Li₂PtGe₂ (space group #141)
functional: r2SCAN meta-GGA
volume per atom: 15.9 Å3/atom

Rb2CdSnTe4 (space group I-42m)
functional: an optimally tuned hybrid with spin-orbit coupling
computed electronic band gap: 1.70 eV

SrSiO3 (space group P-1)
functional: r2SCAN+rVV10
volume per atom: 14.0 Å3/atom
experiment: SrSiO3 (C2/c): volume 14.87 Å³/atom (293 K, diffraction)

Cu₂CdO₄ (space group #88), (110) surface plane, slab: large
functional: the study of adsorption in HSE06+D4 (starting from r2SCAN's structures)
adsorption energy E_ads of OH calculated using HSE06 with the D4 dispersion correction: 0.71 eV

KAsO3 (space group P212121)
functional: r2SCAN meta-GGA
r2SCAN electronic dielectric constant: 2.44

TmRu (space group Pm-3m)
functional: r2SCAN meta-GGA
density: 12.18 g/cm³
DOS at the Fermi level: 0.624 per eV per atom

CuPS₃ (space group #136)
functional: HSE06 hybrid DFT
computed electronic band gap: 2.19 eV
experiment: band gap 2.2 eV (298 K, UV-vis diffuse reflectance)

tetragonal ZrAl₃, (114) surface plane
functional: r2SCAN meta-GGA
fluorine adsorption energy calculated with the r²SCAN functional: -1.896 eV

GdAgSe₂ (space group #166), (0001) surface plane
functional: r2SCAN meta-GGA
ionization potential: 5.14 eV

BaSeF₆ (space group #1)
functional: r2SCAN meta-GGA
total magnetic moment per atom: 0.00 μB/atom

TbMn₂Si₂ (space group #139)
functional: r2SCAN meta-GGA
remark: 4f moments left out
largest atom-resolved magnetic moment: 3.18 μ_B
μ0M: 0.00 T
absolute spin polarisation at the Fermi level: 0.00 %
energy of the lowest non-ferromagnetic order relative to the ferromagnetic state: -36 meV per magnetic atom
experiment: ordered moment 9 μB (for Tb), saturation moment per atom 1.12 μB (ThCr2Si2 type, powder, 4.2 K, at 20 kOe, Faraday method)

K₃Ta(O₂)₄ (space group #121)
functional: r2SCAN meta-GGA
volume per atom: 15.0 Å3/atom

SrCu₂GeSe₄ (space group #40)
functional: r2SCAN+rVV10
volume per atom: 23.4 Å3/atom

CaScBi (space group #139)
functional: GGA-PBEsol
shear modulus: 28 GPa
tensile modulus: 71 GPa

Lu₆WO₁₂ (space group #148)
functional: r2SCAN meta-GGA
shear modulus: 75 GPa
tensile modulus: 196 GPa

ZrNi₄As₂ (space group #136)
functional: r2SCAN+rVV10
density: 8.66 g/cm³
energy above the lowest-energy combination of other phases: -15 meV/atom
cohesive energy per atom: 5.12 eV per atom
DOS at the Fermi level: 0.73 per eV per atom